Calculated properties

compound, symmetry, system, theory, remark, volume [Å³ per atom], lab value
6H-cadmium iodide, #164, +3% biaxial strain in the (0001) plane, PET-OMAD-S+D3(BJ) (machine-learned potential), -, 33.4, unstrained CdI2 (P3m1): volume = 35.47 Å³/atom (diffraction)
ordered Si₀.₁Ge₀.₉, #44, -0.5% biaxial strain in the (100) plane, GFN1-xTB (tight binding), -, 24.0, -
rhombohedral BiFeO3, R3c, -1% biaxial strain in the (10-10) plane, PBE, not the ground state, 12.3, unstrained BiFeO3 (R3c): volume = 12.48 Å³/atom (diffraction)
ordered TiSi₀.₅Ge₀.₅, #187, -, PBEsol, -, 16.9, -